{"formula": "fcc La", "case": "biaxially strained by +2% in the (001) plane", "observed": "unstrained La (Fm-3m): volume 37.13 Å³/atom (diffraction)", "xc": "r²SCAN", "cell volume per atom [Å^3/atom]": 37.5}